| Formula | Space group | Case | Method | Remark | Maximum zone-center phonon frequency (no LO-TO splitting) [cm⁻¹] | lab value |
|---|---|---|---|---|---|---|
| Cu2 Ge1 V1 | I4/mmm, no. 139 | - | PET-OMat-S (machine-learned potential) | without LO-TO splitting | 260 | - |
| Al2 As3 B2 N1 | Amm2, no. 38 | - | PBEsol | without LO-TO splitting | 664 | - |
| NbPt2Ni | I4/mmm | - | GAM | without LO-TO splitting | 215 | - |
| β-indium monoselenide | - | uniaxial strain ε = -2% along [0001] | HSE06+D3 | without LO-TO splitting | 230 | unstrained InSe (P63/mmc): highest zone-centre phonon 226.7 cm⁻¹ (single crystal, Raman) |
| B2 Mn1 O6 Si1 | R-3, no. 148 | - | PET-OMat-S (machine-learned potential) | without LO-TO splitting | 1222 | - |
| Ba1 Cu1 La2 | R-3m, no. 166 | - | PBEsol | without LO-TO splitting | 140 | - |
| BaLiPt | P4/nmm | - | PBEsol | without LO-TO splitting | 362 | - |
| Fe3 Ni2 Pd3 | Pmmm, no. 47 | - | EAM (force field) | without LO-TO splitting | 254 | - |
| Al1 Ga1 P2 | P3m1, no. 156 | biaxially strained by +1% in the (0001) plane | PBEsol | without LO-TO splitting | 427 | - |
| Cd1 Pt6 Sc1 | P4/mmm, no. 123 | - | HSE06 | without LO-TO splitting | 251 | - |
| 2H-copper gallium oxide | P6₃/mmc, no. 194 | uniaxial strain ε = -1% along [0001] | PBEsol | without LO-TO splitting | 767 | unstrained CuGaO2 (rhombohedral delafossite, R-3m): highest zone-centre phonon 729 cm⁻¹ (Raman spectroscopy) |
| LaInGa | P63/mmc | - | PET-OMAD-S (machine-learned potential) | without LO-TO splitting | 185 | - |
| O2 Pu2 Te1 | P-3m1, no. 164 | - | PBEsol | without LO-TO splitting | 389 | - |
| Cd2 S1 Te3 Zn2 | R3m, no. 160 | - | Stillinger-Weber (force field) | without LO-TO splitting | 377 | - |
| Cu1 Ir1 Mo1 W1 | Pmm2, no. 25 | - | PET-OMat-S (machine-learned potential) | without LO-TO splitting | 233 | - |
| Mg4Hg4TeSSe6 | Cm | - | MACE-MPA-0 (machine-learned potential) | without LO-TO splitting | 304 | - |
| Al2 B3 In2 N7 | Imm2, no. 44 | - | SevenNet-0 (machine-learned potential) | without LO-TO splitting | 1047 | - |
| Ge4 Ni1 Ti1 | F222, no. 22 | - | PBEsol | without LO-TO splitting | 338 | - |
| CaPt4O8 | R-3m | - | PET-OMat-S (machine-learned potential) | without LO-TO splitting | 536 | - |
| Cd4PbS3Te2 | Cm | - | MACE-MPA-0 (machine-learned potential) | without LO-TO splitting | 247 | - |
| Sn5Pb2Si3 | Imm2 | - | MACE-MPA-0 (machine-learned potential) | doubtful: it relaxed to a cell whose proportions differ from the given one's by over 8%; without LO-TO splitting | 338 | - |
| In4ZrTe4 | P-1 | - | PBEsol | without LO-TO splitting | 171 | - |
| Ba1 Sb1 Y1 | I4/mmm, no. 139 | - | PET-MAD-S 1.6 (machine-learned potential) | without LO-TO splitting | 161 | - |
| Hf4 Mn5 Zr1 | P4/mmm, no. 123 | - | PET-OMat-S (machine-learned potential) | without LO-TO splitting | 195 | - |